Computed values

chalcopyrite AgGaTe2 by HSE06 hybrid DFT -> calculated direct gap E_g,dir 1.194 eV; vs measured: band gap 1.32 eV (chalcopyrite, 298 K, direct)
α-Zn2V2O7 (C2/c), +1.5% shear strain between [010] and [100] by r2SCAN+D3(BJ) -> calculated direct gap E_g,dir 2.891 eV
PbSi5 (Imm2) by r2SCAN meta-GGA (remark: doubtful: the gap is so narrow that the bands may be crossed or inverted) -> calculated direct gap E_g,dir 0.436 eV
BaAg2TiF8 (P2/m), at 2 GPa by HSE06 hybrid DFT -> calculated direct gap E_g,dir 3.695 eV
LiTiRhGe (F-43m) by MS1 -> calculated direct gap E_g,dir 1.756 eV
ScIn2N3 (Imm2) by GGA-PBEsol -> calculated direct gap E_g,dir 1.192 eV
SrZrN2 (R-3m) by GGA-PBEsol -> calculated direct gap E_g,dir 0.660 eV
Bi2OS2 (C2/m) by r2SCAN+D3(BJ) -> calculated direct gap E_g,dir 1.790 eV; vs measured: Bi2OS2 (P4/nmm): optical gap 0.99 eV (from a Tauc plot that assumes a direct transition, at an unstated temperature, by diffuse reflectance, on a powder)